Calculated properties

AlAs₃In₃Sb in Pm was studied in MACE-MPA-0 (machine-learned potential), where its E_f equals -0.24 eV/atom.

MoTi3CN in Amm2 was studied in DFT-PBEsol, where its mean atomic volume equals 12.3 A^3/atom.

Within DFT-r2SCAN, Ca₂NbO₆Sc in Fm3̄m is found to have a mean atomic volume of 12.8 A^3/atom.

CuSiSr in I4₁md was studied in AM05, where its mean atomic volume equals 21.6 A^3/atom.

Within PET-MAD-S 1.6 (machine-learned potential), GaSb₃Zr₂ in P4̄m2 is found to have an E_f of -0.66 eV/atom.

Within LDA (VWN), Heusler Co₂MnSb is found to have a density of states within about 0.2 eV of the Fermi energy of 0.904 states/eV per atom, an average Fermi velocity of 2.417 10⁵ m/s, a DOS spin polarization near EF of -47.06 % and a largest local magnetic moment (spin contribution) of 3.349 Bohr magnetons.

Within DFT-HSE06, Ga₅N₄Sb in I4̄m2 is found to have a calculated energy gap of 0.00 eV.

Within vdW-DF-cx, Ba₄O₁₂PbZr₃ in Im3̄m is found to have an electron effective mass m* of 0.36 m_e.

BaAuH3 in R3m was studied in SG4, where its hole effective mass (harmonic mean over directions) equals 1.222 m_e, its polycrystalline shear modulus in the Voigt-Reuss-Hill approximation equals 14.47 GPa, its Young's modulus E in the Hill approximation equals 37.18 GPa, its elastic constant C11 equals 66.70 GPa and its elastic constant C12 equals 26.52 GPa.

Within SOGGA, C₂NbSi₂Ti₃ in Pmm2 is found to have an E_f of -0.33 eV/atom.

AlGaO₈V₂ in Cm was studied in vdW-DF-cx+U, where its calculated energy gap equals 2.53 eV.

Within MS-B86bl, Hg₄MgSe₂Te₃ in I4̄m2 is found to have an E_f of -0.41 eV/atom.

CdI2-type S₂Si ([112̄0] axis strained uniaxially by -0.5%) was studied in PET-OMat-S+D3(BJ) (machine-learned potential) (remark: without LO-TO splitting), where its highest phonon wavenumber at q = 0 (without LO–TO splitting) equals 576 cm⁻¹. As measured, unstrained S2Si (bulk chain structure of edge-sharing tetrahedra, Ibam) has a highest zone-centre phonon of 630 cm⁻¹ (Raman).

Within DFT-r2SCAN, BeMg₃Te₄ in Cm ([010] axis strained uniaxially by -0.5%) is found to have an a of 14.73 Å, a lattice parameter b of 4.368 Å, a c of 7.736 Å, a volumetric mass density of 4.006 g/cm3, a mean nearest-neighbour distance of 2.626 Å and a shortest center-to-vertex distance in the Mg coordination polyhedron of 2.747 Å.

AlB3N4 in Cm (+1.6% uniaxial strain along [100]) was studied in RS-DDH, where its calculated energy gap equals 4.30 eV.

Within mBJ, Be₄S₅Se₃Zn₄ in P3m1 is found to have a calculated energy gap of 3.33 eV.